DFT results

1. Hf2CN [C2/m, monoclinic], at p = 3 GPa: r²SCAN reflectivity R(λ = 589 nm) 44.36 %, n(589 nm) 0.944, 589 nm extinction coefficient 1.734, n(193 nm) 2.524, 193 nm extinction coefficient 1.769
2. CsKTi2O12I2 [C2, monoclinic]: HSE06 shortest K–X distance (X in the first shell) 2.907 Å, distance from K to its farthest first-shell neighbor 2.984 Å
3. lithium aluminate (LiAlO2) [P6_3/mmc, hexagonal]: HSE06 volume per atom 10 Å3/atom; vs experiment: LiAlO2 (P41212): volume 10.43 Å³/atom (345 K, diffraction)
4. calcium zirconate (CaZrO3) [R-3c, rhombohedral]: PBEsol theoretical Eg (direct) 3.851 eV